Calculated properties

Task: estimate the r²SCAN result for SnAuPd (R3m, no. 160).
Answer: volume per atom 20.6 Å3/atom

Q: What does SevenNet-0+D3(BJ) (machine-learned potential) give for In₂ZnSe₄ (R3m, no. 160)?
A: The volume per atom is 26.4 Å3/atom.
Experiment gives In2ZnSe4 (I-4) a volume of 26.60 Å³/atom (diffraction).

Task: estimate the PBEsol result for NbNi (P4/mmm).
Answer: volume per atom 13.7 Å3/atom

Task: estimate the HSE06 result for Nb2GaC MAX phase (P63/mmc).
Answer: volume per atom 14.3 Å3/atom

Q: What does PBEsol give for CdPb₄S₅ (I4/mmm, no. 139)?
A: The volume per atom is 24.7 Å3/atom.

Q: What does PBEsol give for SnNa₂Cl₆ (Fm3̄m, no. 225)?
A: The volume per atom is 25.7 Å3/atom.

Q: What does GFN1-xTB (tight binding) give for Ga₃YN₄ (Pmm2, no. 25)?
A: The volume per atom is 12.1 Å3/atom.

Q: What does vdW-DF-cx give for GaRu₂W (P4/mmm, no. 123)?
A: The volume per atom is 14.1 Å3/atom.

Task: estimate the rigid-ion Morse (force field) result for ordered Ba₀.₅Ca₀.₅Al₂O₄ (Pm, no. 6) ((100) biaxial strain, ε = -1.5%).
Answer: volume per atom 10.9 Å3/atom

Q: What does r2SCAN+D3(BJ) give for C₆H₇FO₃ (P1, no. 1) (1 GPa)?
A: The volume per atom is 7.7 Å3/atom.
Experiment gives C6H7FO3 (P1) at ambient pressure a volume of 8.39 Å³/atom (150 K, diffraction).

Task: estimate the PBEsol result for Sn₃GaPt₂Ca₂ (Cm, no. 8) (0.5 GPa).
Answer: volume per atom 21.3 Å3/atom

Q: What does PBEsol give for Ge (C2/m, no. 12)?
A: The volume per atom is 24.6 Å3/atom.
As measured, Ge (Fd-3m) has a volume of 22.64 Å³/atom (298 K, diffraction).

Q: What does HSE03 give for YCo2Mg3 (P6/mmm)?
A: The volume per atom is 19.7 Å3/atom.

Task: estimate the rVV10 result for PdTa₂S₆ (C2/m, no. 12).
Answer: volume per atom 20.0 Å3/atom
Measurements on it find a volume of 19.25 Å³/atom (diffraction).

Q: What does SevenNet-0 (machine-learned potential) give for Cr7Al (I4/mmm)?
A: The volume per atom is 12.0 Å3/atom.

Task: estimate the r²SCAN result for Co₃WSi₅ (I4̄m2, no. 119) ((001) biaxial strain, ε = +0.8%).
Answer: volume per atom 13.2 Å3/atom

Q: What does PBEsol give for Sn₂CdPbSe₄ (Cmme, no. 67)?
A: The volume per atom is 25.9 Å3/atom.

Task: estimate the HISS result for Ti3GaN2 (P63/mmc) (at 5 GPa).
Answer: volume per atom 11.2 Å3/atom

Task: estimate the MACE-MPA-0 (machine-learned potential) result for AlPt₇ (Fm3̄m, no. 225).
Answer: volume per atom 15.4 Å3/atom

Q: What does r²SCAN give for In₄AgCu₂ (R3̄m, no. 166)?
A: The volume per atom is 20.7 Å3/atom.

Task: estimate the EAM (force field) result for W3Mo3Pt2 (P-4m2) (+2.4% biaxial strain in the (001) plane).
Answer: volume per atom 17.0 Å3/atom

Task: estimate the HSE06 result for Ti₅C₂N₃ (Immm, no. 71) ((001) biaxial strain, ε = -1.5%).
Answer: volume per atom 9.4 Å3/atom

Task: estimate the PBEsol result for PdPtIr₃ (R3m, no. 160) (2.5 GPa).
Answer: volume per atom 14.2 Å3/atom

Task: estimate the PBEsol result for GaNi₇As₂ (I4/mmm, no. 139) ((001) biaxial strain, ε = -1%).
Answer: volume per atom 12.1 Å3/atom